Cu2S (Pn-3m)
functional: r²SCAN0
volume: 20.0 Å³ per atom
measured: Cu2S (P43212): volume = 15.02 Å³/atom (diffraction)

Mo3Ru (Immm)
functional: SevenNet-l3i5 (machine-learned potential)
ΔE_f: 0.07 eV atom⁻¹

InGa6P7 (I-4m2)
functional: PET-MAD-S 1.6 (machine-learned potential)
lowest zone-center optical phonon frequency (negative if imaginary): 54.17 1/cm
average lattice thermal conductivity at room temperature: 45.12 W m-1 K-1
phonon thermal conductivity perpendicular to the c-axis at room temperature: 54.12 W m-1 K-1
average lattice thermal conductivity of the isotopically pure crystal at room temperature: 47.53 W m-1 K-1

GdSnN (P4/nmm), P = 0.5 GPa
functional: HSE06
calculated energy gap: 0.00 eV

Ti2HgCl4 (C2/m)
functional: r²SCAN
remark: doubtful: it includes the strain energy of another functional's geometry
ΔE_f: -1.48 eV atom⁻¹

Zn2SiGePAs3 (P1)
functional: PET-OMat-S (machine-learned potential)
remark: without LO-TO splitting
top zone-centre optical mode: 423 1/cm

GdFe2Si2 (I4/mmm)
functional: LDA+U
volume: 14.4 Å³ per atom

CaCu2Si2N (Fmmm)
functional: OFR2
density of electronic states g(E) within roughly 0.4 eV on either side of the Fermi level: 0.273 states/eV per atom